First-principles data

ordered Mg2Zn0.5Cd0.5As2 (Cm, No. 8) by PET-OMat-S (machine-learned potential) → cell volume per atom 21.3 Å3/atom
CdZn5S3Se3 (P3m1, No. 156) by PBEsol+D3 → cell volume per atom 21.5 Å3/atom
Zn3S2Se (R3m, No. 160) by DFT-LDA → cell volume per atom 19.7 Å3/atom
ZnAu2Al (P6_3/mmc, No. 194) by PET-OMat-S (machine-learned potential) → cell volume per atom 17.6 Å3/atom
Bi2TiO5 (Cmc2_1, No. 36) by DFT (PBEsol) → cell volume per atom 15.1 Å3/atom
CoCu2In (P4/mmm, No. 123) by DFT-LDA → cell volume per atom 12.6 Å3/atom
ordered HgS0.4Te0.6 (R3m, No. 160) by r2SCAN+D3(BJ) → cell volume per atom 31.0 Å3/atom
La3SbBiAs (C2/c, No. 15) by PET-MAD-S 1.6 (machine-learned potential) → cell volume per atom 33.6 Å3/atom
KMgBi (P4/nmm, No. 129), at 2 GPa by DFT-LDA → cell volume per atom 29.6 Å3/atom
NbRu2RhAl2 (P2/m, No. 10) by MS-PBEl → cell volume per atom 14.2 Å3/atom
nickel monoaluminide (Pmmn, No. 59) by DFT-LDA → cell volume per atom 11.5 Å3/atom; vs observed: NiAl (Pm-3m): volume 11.96 Å³/atom (diffraction)
BaCu2Se2 (I4/mmm, No. 139) by WC → cell volume per atom 20.9 Å3/atom; vs observed: volume 21.52 Å³/atom (diffraction)
In4As3Bi (P-43m, No. 215) by r2SCAN meta-GGA → cell volume per atom 30.8 Å3/atom
WCo2B4 (Immm) by optB88-vdW → cell volume per atom 8.3 Å3/atom
Cs2KCu3As2 (R-3m) by TM → cell volume per atom 27.7 Å3/atom
Ta3Cr (P4/mmm, No. 123) by WC → cell volume per atom 16.1 Å3/atom
Cu2STe (R3m) by mBEEF → cell volume per atom 20.6 Å3/atom
Ag2ZnGeTe2Se2 (P1, No. 1) by vdW-DF-C09 → cell volume per atom 26.6 Å3/atom
Hf2ZrSeTe5 (P3m1), at 4 GPa by rVV10 → cell volume per atom 27.5 Å3/atom
Ba6ZrSe8 (Fm-3m, No. 225) by r2SCAN meta-GGA → cell volume per atom 37.0 Å3/atom
Ca2AuBi (Fm-3m, No. 225), -1.5% biaxial strain in the (001) plane by HSE06 hybrid DFT → cell volume per atom 26.9 Å3/atom
LuCoPO (P4/nmm, No. 129), -0.75% biaxial strain in the (001) plane by DFT (PBEsol) → cell volume per atom 13.3 Å3/atom
TiAg (Pmma, No. 51), -1.2% biaxial strain in the (010) plane by DFT (PBEsol) → cell volume per atom 16.2 Å3/atom; vs observed: unstrained TiAg (P4/mmm): volume 17.17 Å³/atom (diffraction)
YSi2 (P6/mmm), +3.6% uniaxial strain along [1-100] by SevenNet-0 (machine-learned potential) → cell volume per atom 19.3 Å3/atom; vs observed: unstrained YSi2 (P6/mmm): volume 17.53 Å³/atom (diffraction)
Nb10CoRh (C2/m) by r2SCAN meta-GGA → cell volume per atom 16.9 Å3/atom
In7P2As3Sb2 (R3m, No. 160) by DFT (PBEsol) → cell volume per atom 29.1 Å3/atom
WNi2 (Cmcm, No. 63) by DFT (PBEsol) → cell volume per atom 12.0 Å3/atom
3R-NbS2 (R3m) by vdW-DF2 → cell volume per atom 21.6 Å3/atom
GeSiC (P3m1, No. 156), at 9 GPa by HSE06 hybrid DFT → cell volume per atom 13.1 Å3/atom
ordered In0.5GaAl0.5O3 (P1, No. 1) by MACE-MPA-0 (machine-learned potential) → cell volume per atom 10.7 Å3/atom
TaRuPtPd (Pmmm) by DFT (PBEsol) → cell volume per atom 14.8 Å3/atom
L12 TiPd3 by HISS → cell volume per atom 14.6 Å3/atom; vs observed: volume 13.94 Å³/atom (diffraction)